| crystal | symmetry | case | theory | remark | highest Γ-point phonon frequency [cm-1] | observed |
|---|---|---|---|---|---|---|
| Sb2Te3 | R-3m | +1% biaxial strain in the (0001) plane, other dimensions held | PBE+D3(BJ) | without LO-TO splitting | 164 | unstrained Sb2Te3 (rhombohedral, R-3m): highest zone-centre phonon 165 cm⁻¹ (Raman spectroscopy) |
| Ag<sub>3</sub>CuIn<sub>4</sub> | Pmm2 | - | PET-OMat-S (machine-learned potential) | without LO-TO splitting | 154 | - |
| GeS | - | 2D slab, isotropic in-plane strain of -0.5% | CHGNet 0.3.0 (machine-learned potential) | without LO-TO splitting | 224 | - |
| ordered PbSe<sub>0.75</sub>S<sub>0.25</sub> | Pm-3m | - | CHGNet 0.3.0 (machine-learned potential) | without LO-TO splitting | 56 | - |
| orthorhombic BaF<sub>2</sub> | - | - | r2SCAN meta-GGA | without LO-TO splitting | 338 | BaF2 (fluorite, Fm-3m): highest zone-centre phonon 240.9 cm⁻¹ (single crystal, 300 K, Raman spectroscopy) |
| GeSi<sub>2</sub> | P3m1 | -1.6% (11-20) biaxial strain | PET-OMAD-S (machine-learned potential) | without LO-TO splitting | 493 | - |
| BN | P-6m2 | -2.4% (0001) biaxial strain | GFN1-xTB (tight binding) | without LO-TO splitting | 1405 | unstrained BN (hexagonal layered (h-BN), P63/mmc): highest zone-centre phonon 1365 cm⁻¹ (powder, Raman spectroscopy) |
| HgZn3Se2Te2 | Pmm2 | - | r2SCAN meta-GGA | without LO-TO splitting | 210 | - |